Simulation summary

MgCr2O4 in #141 was studied in rigid-ion Morse (force field) (remark: doubtful), where its B_0 equals 182 GPa. In experiments on MgCr2O4 (spinel, Fd-3m), the bulk modulus is 189 GPa.

Within DFT (r2SCAN), Na5NiF8 in #12 is found to have a maximum local spin moment of 2.160 μ_B.

Within DFT (r2SCAN), LiFe2Al3O8 in R3m is found to have a net magnetization of 0.00 μ_B/atom.

InGa2P3 in #156 ((0001) in-plane biaxial strain of +1%) was studied in DFT (PBEsol) (remark: doubtful), where its static dielectric constant equals 13.9.

Within DFT (PBE), AgCu2AuSn2 in #107 (P = 1.5 GPa) is found to have a density of states within about 0.2 eV of the Fermi energy of 0.334 states/eV per atom.

Ba3Y2O5F2 in #139 was studied in SevenNet-0 (machine-learned potential), where its V/N equals 18.8 Å3/atom.

Within CHGNet 0.3.0 (machine-learned potential), a sheet of C (+4% in-plane uniaxial strain perpendicular to the shortest lattice vector) (remark: without LO-TO splitting) is found to have a highest phonon wavenumber at q = 0 (without LO–TO splitting) of 1176 cm⁻¹.

Within PET-OMAD-S (machine-learned potential), SnGe in P63/mmc is found to have a ΔH_f of 0.15 eV atom⁻¹.

Within DFT (r2SCAN), In2Al2PAs3 in #160 ((11-20) plane strained biaxially by -2.4%, remaining dimensions unchanged) is found to have a computed bandgap of 0.00 eV.

Within GLLB-SC, HfZrTi2O8 in Pm (-1% uniaxial strain along [001]) is found to have a computed E_g (direct) of 6.046 eV.

CuZn2O3 in #156 was studied in DFT (LDA), where its density of states within about 0.4 eV of the Fermi energy equals 0.438 states/eV per atom.

FeCoPtNi in #47 ((010) in-plane biaxial strain of -2.4%) was studied in DFT (PBEsol), where its net magnetization equals 1.37 μ_B/atom. In the lab, unstrained Fe0.25Co0.25Ni0.25Pt0.25 (alloy, Fm-3m) shows a saturation moment per atom of 1.464 μB (magnetization isotherm at 50 K).

hexagonal NiTe was studied in DFT (PBEsol), where its density of states within about 0.2 eV of the Fermi energy equals 0.592 states/eV per atom, its Fermi-surface average of v_F equals 4.950 10⁵ m/s, its polarization-averaged intraband plasma energy equals 6.008 eV, its basal-plane Drude plasma energy ħω_p equals 5.630 eV, its c-axis unscreened plasma energy equals 6.700 eV and its bulk resistivity × MFP, directional mean equals 8.056 10⁻¹⁶ Ω m².

Cu3Se2 in #35 ((001) in-plane biaxial strain of -2.4%) was studied in vdW-DF-C09, where its V/N equals 17.1 Å3/atom. In the lab, unstrained Cu3Se2 (P-421m) shows a volume of 17.54 Å³/atom (diffraction).

CdZnTe2 in P-4m2 was studied in DFT (r2SCAN), where its m_e* equals 0.10 mₑ.

K2CdZnBi2 in #187 was studied in PET-MAD-S 1.6 (machine-learned potential), where its polycrystalline shear modulus in the Voigt-Reuss-Hill approximation equals 15.71 GPa, its Young's modulus E in the Hill approximation equals 38.04 GPa, its C11 equals 67.93 GPa, its C12 equals 19.39 GPa, its C13 equals 9.93 GPa and its C33 equals 20.12 GPa.

HfV2Nb2N5 in #107 was studied in SevenNet-l3i5 (machine-learned potential) (remark: without LO-TO splitting), where its highest phonon wavenumber at q = 0 (without LO–TO splitting) equals 651 cm⁻¹.

Within DFT (r2SCAN), TaReS2Se2 in P-6m2 is found to have a density of states within about 0.2 eV of the Fermi energy of 0.698 states/eV per atom.

Y2HfTiO7 in Cm was studied in DFT (PBE), where its static dielectric constant equals 11.9.

Within SevenNet-0 (machine-learned potential), W3NbS4Se4 in #156 (remark: doubtful: it includes the strain energy of another functional's geometry) is found to have a ΔH_f of -0.76 eV atom⁻¹.

Within DFT (r2SCAN), La5Sb3 in #193 is found to have a V/N of 33.2 Å3/atom.

MgHg3O4 in Pm was studied in DFT (PBEsol), where its V/N equals 16.0 Å3/atom.

MgZn3O4 in #115 (+4.5% strain applied along the [110] axis) was studied in r2SCAN+rVV10, where its E_strained − E_unstrained equals 4.809 meV/atom and its uniaxial stress σ (positive in tension) equals 3.229 GPa.

Within PET-OMat-S (machine-learned potential), HfTaN2 in #38 (+1% strain applied along the [001] axis) is found to have a V/N of 11.2 Å3/atom.